Calculated properties

dissociation of adsorbed NH2 into adsorbed NH and H on Cu(111) by harmonic transition-state theory on r²SCAN+rVV10//rev-vdW-DF2 (remark: the same calculation in rev-vdW-DF2 missed its lab check on barriers) -> log10 of the forward rate constant in s⁻¹ (200 °C) -0.2, log10 of the forward rate constant in s⁻¹ (300 °C) 2.1, log10 of the forward rate constant in s⁻¹ (400 °C) 3.7, log10 of the backward rate constant in s⁻¹ (300 °C, per site at unit coverages) 3.8
hydrogen-passivated silicon (111) surface, reaction SiCl4(g) + H* → SiCl3* + HCl(g) (exchange with a surface group; the two bonds swap partners) at a surface Si atom, 1.15 nm² cell by transition-state theory on RPBE//r²SCAN+rVV10 (remark: not checked against measurements) -> log10 of the rate of crossing the barrier in s⁻¹ (from the gas at 1 Torr, per free site, 400 °C) -22.0, log10 of the rate of crossing the barrier in s⁻¹ (from the gas at 1 Torr, per free site, 600 °C) -16.3, log10 of the rate of crossing the barrier in s⁻¹ (from the gas at 1 Torr, per free site, 800 °C) -12.6, log10 of the rate of crossing the barrier in s⁻¹ (from the gas at 1 Torr, per free site, 1000 °C) -10.1
PbSnO3 crystallized in a perovskite lattice, stress-free, space group R3c, pseudocubic axes a ≤ b ≤ c by PBEsol (remark: the same calculation in PBEsol on the r2SCAN+rVV10 structure missed its lab check) -> optical permittivity along a 6.17, optical permittivity along b 6.18, optical permittivity along c 6.18
sodium interstitial in amorphous Y2O3, charge +1, mean over cells by HSE06 on r²SCAN geometries (remark: not checked against measurements; a learned potential made the glass) -> barrier to migrate 10 Å from its lowest site 2.62 eV
α-quartz SiO2, C-on-Si substitution (C_Si), charge -1, spin 1/2, about C1 symmetry, nucleus: O with 1 C at 1.36 Å and 1 Si at 1.63 Å, 1.36 Å from the atom with the most spin, the lower in isotropic coupling's size of 2 such by r²SCAN on HSE06 geometries (remark: this charge is never the stable one) -> quadrupole coupling eQVzz/h of ¹⁷O -9.07 MHz, net spin on the atom (in its Voronoi cell) 0.092 electrons
gas-phase reaction AlCl2(StBu) → AlCl2(SH) + Me2C=CH2 by transition-state theory on ωB97M-V//PBE0-D3(BJ) (remark: not checked against measurements) -> log10 of the high-pressure rate constant in s⁻¹ (200 °C) -7.6, log10 of the high-pressure rate constant in s⁻¹ (300 °C) -3.7, log10 of the high-pressure rate constant in s⁻¹ (400 °C) -1.0
zinc-blende GaAs [F-43m], Si on Ga's site next to interstitial H, charge 0, C3v symmetry, local vibrational mode: the 3rd highest of 3, 2-fold degenerate by HSE06 at r²SCAN's lattice -> harmonic wavenumber (64-site cell, one k-point) 405 cm-1
gaseous TeOBr2, name: dibromooxotellurium by ωB97M-V//ωB97X-D3(BJ) -> O 2p share of the orbital emptied by vertical ionization 65 %, Br 4p share of the orbital emptied by vertical ionization 22 %, Te 5s share of the orbital emptied by vertical ionization 6 %, Te 5p share of the orbital emptied by vertical ionization 6 %, root-mean-square radius of the orbital emptied by vertical ionization 1.9 Å
clean W(110), C atom (bonded to 2 O and C, and to W of the surface) of intact adsorbed EtCOOH, coverage 0.88 per nm² by r²SCAN+rVV10 -> shortest bond length C-O 1.45 Å, longest bond length C-O 1.47 Å, bond length C-C 1.51 Å, bond length C-W (to the surface) 2.20 Å, height above the adsorbate-free surface's top heavy atom 2.0 Å
bixbyite In2O3, O self-interstitial (O_i), charge +2, atom: O with 2 O at 1.44 to 1.46 Å and 1 In at 2.40 Å, part of the defect by r²SCAN ΔSCF (remark: such values missed their lab check; less sure, as charge may have moved towards the hole) -> core-level O 1s binding-energy shift (relative to the perfect crystal) 5.85 eV, final-state (screening) part of the O 1s shift (relative to the perfect crystal) 0.28 eV
Si-terminated C54 TiSi2(111) slab with Ir substituted at one Si site 3.1 Å below the surface, axes a < b < c by RPBE on rescaled rev-vdW-DF2 geometries (remark: the same calculation in rev-vdW-DF2 missed its lab check on pure metals; the clean surface is partly reconstructed) -> substitution energy (Ir taken from solid Ir, Si returned to solid Si) 0.17 eV, segregation energy (from the like site 4.4 Å deep, negative if this site is favored) -0.27 eV
a-InGaZnO (In:Ga:Zn = 1:3:6), Ga atom (neighbours O at 1.75, 1.76 and 1.77 Å; nearest metal Zn at 3.01 Å; 2.41 Å from the defect) at an O vacancy (charge +2; the missing O was bonded to 2 Ga and 2 Zn; nearest metals Zn at 2.4 Å, Ga at 2.4 Å, Zn at 2.5 Å, Ga at 3.0 Å and Zn at 3.1 Å) by r2SCAN (remark: such values missed their lab check; a learned potential made the glass) -> quadrupole coupling C_Q of ⁷¹Ga 66.4 MHz, field-gradient asymmetry η 0.08
Ge [Fd-3m], indium replacing germanium at the intrinsic stacking fault on the (111) plane, charge 0, with its carrier, as in a heavily doped crystal by r²SCAN (VASP) -> Bader charge of In (on the site nearest the fault plane) 0.4 e, shortest In-Ge distance (on the site nearest the fault plane) 2.570 Å, displacement of In off its site (on the site nearest the fault plane) 0.02 Å, Bader charge of In (far from the fault) 0.4 e, shortest In-Ge distance (far from the fault) 2.563 Å, displacement of In off its site (far from the fault) 0.00 Å
Al3Hf [I4/mmm], Hf vacancy, D022 structure by r²SCAN + transition-state theory with r²SCAN vibrations (remark: this method missed its lab check on diffusion in compounds) -> log10 of the defect's own diffusion coefficient in cm²/s at 300 °C (in the basal plane) -26.9
H diffusion along the Σ3 (112)[1-10] symmetric tilt grain boundary in fcc Rh by PBEsol (remark: the same calculation in r2SCAN missed its lab check) -> energy of the substitutional H above the most stable state of H there 1.52 eV, energy of the interstitial H above the most stable state of H there 0.00 eV
the reaction MoCp2Cl2* + Al* → MoCp2Cl* + AlCl* on Mo(110) by RPBE//rev-vdW-DF2 (remark: this method puts whole depositions too far uphill) -> reaction energy (each species adsorbed separately) -2.62 eV
single Ir atom on S-deficient freestanding monolayer GaS, one S atom removed from the top surface by r²SCAN+rVV10 (remark: this method missed its lab check; the highest hop lies on one face, not in the crossing) -> energy relative to the free atom (at the transition state for passing through) -1.67 eV, energy relative to bulk Ir (at the transition state for passing through) 5.92 eV, energy relative to an adatom on the pristine sheet (at the transition state for passing through) 1.60 eV
amorphous Ta2O5 with 4.7 OH per nm², reaction O-[C3H9Si]* + Ru(EtCp)2 → O-Ru(EtCp)* + [C3H9Si]EtCp (Ru(EtCp)2 = bis(ethylcyclopentadienyl)ruthenium) at a full inhibitor layer of (dimethylamino)trimethylsilane (bound by SiMe3(NMe2) + H* → SiC3H9* + C2H7N; 3.9 per nm²), 1.27 nm² cell by optB88-vdW//r²SCAN+rVV10 (remark: not checked against measurements; crowded by its periodic images; from a constrained structure, not a true saddle; one patch of a glass that a learned potential made; the slab has a lower form) -> activation barrier (from the adsorbed state) 6.65 eV
SiHI3 adsorbed on the Si-terminated (112) surface of tetragonal MoSi2 by rev-vdW-DF2 (remark: this method missed its lab check on binding energies; a pose with a barely broken bond is lower; some starts fell apart, so it may be short-lived) -> harmonic free energy of adsorption at 10 Pa (200 °C) 0.58 eV, harmonic free energy of adsorption at 10 Pa (300 °C) 0.84 eV, harmonic free energy of adsorption at 10 Pa (400 °C) 1.11 eV
InGaZnO4 [P2/m], Zn vacancy defect neighboring a Hf-on-In substitution (Vac_Zn–Hf_In), Ga and Zn ordered in rows, charge 0, spin 1/2, on the In site with 6 O at a mean 2.19 Å, about C1 symmetry, nucleus: Zn with 4 O at 1.97 to 1.99 Å, 1.99 Å from the atom with the most spin by PBEsol on HSE06 geometries (remark: this charge is never the stable one) -> quadrupole coupling eQVzz/h of ⁶⁷Zn 8.05 MHz, net spin on the atom (in its Voronoi cell) 0.008 electrons
TiAl [P4/mmm], complex stacking fault on (111), with a shift of 1/6[-211] by RPBE on r²SCAN geometries (remark: the same calculation in r2SCAN missed its lab check) -> fault energy 333 mJ/m²
single gas-phase pair of neutral In and Sn atoms, lowest electronic state found, spin-unrestricted by scalar-relativistic r²SCAN (remark: spin-contaminated, so the true ground state's may differ) -> net number of unpaired spins (0.5 Å apart) 1
the gas-phase dissociative electron attachment e⁻ + WO(OMe) → W(OMe)⁻ + O by PBE0-D3(BJ)//ωB97X-D3(BJ) (remark: not checked against measurements) -> thermochemical threshold energy at 0 K 6.93 eV
α-Al2O3 [R-3c], As-on-O substitution (As_O), charge 0, spin 1/2, about C2 symmetry, nucleus: Al with 5 O at 1.76 to 2.17 Å and 1 As at 2.15 Å, 2.15 Å from the atom with the most spin, mean of 2 alike by PBEsol on HSE06 geometries (remark: the isotropic part lacks core polarization) -> isotropic ²⁷Al hyperfine coupling a -18.9 MHz, axial ²⁷Al hyperfine coupling b (A∥ = a + 2b) 0.85 MHz
an isolated pair of neutral Zn and Pt atoms, lowest electronic state found, classical scattering by the repulsive part of the potential, Zn striking Pt at rest, by laboratory energy by scalar-relativistic r²SCAN (remark: not checked against measurements) -> nuclear stopping cross section (at 134 eV) 226 eV Å², nuclear stopping cross section (at 401 eV) 439 eV Å², nuclear stopping cross section (at 1335 eV) 834 eV Å², nuclear stopping cross section (at 4005 eV) 1410 eV Å²
gas-phase reaction Ru(dmap)3 + H2O → Ru(OH)(dmap)2 + Hdmap, dmap: 1-dimethylamino-2-propoxo by transition-state theory on r²SCAN-D4//PBE0-D3(BJ) (remark: not checked against measurements; the saddle lies below the separated products; the reactants first form a complex; the barrier from the reactants' complex may be much higher) -> log10 of the rate per molecule in s⁻¹ under 100 Pa of the co-reactant (200 °C) 5.2, log10 of the rate per molecule in s⁻¹ under 100 Pa of the co-reactant (300 °C) 4.7, log10 of the rate per molecule in s⁻¹ under 100 Pa of the co-reactant (400 °C) 4.3
gas-phase reaction RhCp(cod) → Rh(cod) + Cp, cod: 1,5-cyclooctadiene by PBE0-D3(BJ) -> shortest Rh-C distance to the leaving ligand in the reactant 2.209 Å, longest Rh-C distance to the leaving ligand in the reactant 2.283 Å, total Wiberg-Mayer bond order to the leaving ligand 1.06, Bader charge on the leaving ligand in the reactant -0.27 e, electronic dissociation energy to unrelaxed fragments 424 kJ/mol
zincblende AlN with 16.7% Gd cation substitution, stress-free, one quasi-random Al40Gd8N48 cell by PBEsol (remark: not checked against measurements) -> energy relative to the wurtzite phase 69.5 meV per formula unit
dissociative electron attachment to gas-phase Al(GeH3)Cl2 yielding Al(GeH3)Cl⁻ + Cl by B2GP-PLYP-D3(BJ)//ωB97X-D3(BJ) (remark: not checked against measurements) -> thermochemical threshold energy at 0 K 3.00 eV
AlB2-type NbB2 [P6/mmm] by r2SCAN (remark: not checked against measurements) -> electron-phonon coupling constant λ 0.810, transport electron-phonon coupling constant λ_tr (along a) 0.771, transport electron-phonon coupling constant λ_tr (along c) 0.822, logarithmic average phonon energy ω_log 29.9 meV; vs experiment: electron–phonon coupling constant 0.36 (polycrystal, by McMillan's formula, McMillan formula from calorimetric Tc and Debye temperature)
O-vacancy defect in a-In-Ga-Zn-O of metal composition In:Ga:Zn = 10:1:1 (atomic), 177-atom sample no. 5 by HSE06 (relaxed in HSE06) + transition-state theory with r²SCAN prefactors (remark: a learned potential made the glass; not checked against measurements) -> log10 of the defect's diffusivity in cm²/s (charge +2, at 100 °C) -20.1, log10 of the defect's diffusivity in cm²/s (charge +2, at 200 °C) -16.4, log10 of the defect's diffusivity in cm²/s (charge +2, at 300 °C) -14.1, log10 of the defect's diffusivity in cm²/s (charge +2, at 400 °C) -12.4
Al3Sc [Pm-3m], O at an interstitial site (O_i) by r2SCAN -> relaxation volume (216-site supercell) 12.0 Å³, distance from the defect atom to the nearest Al atom 1.82 Å, Bader charge of the O defect atom -1.87 e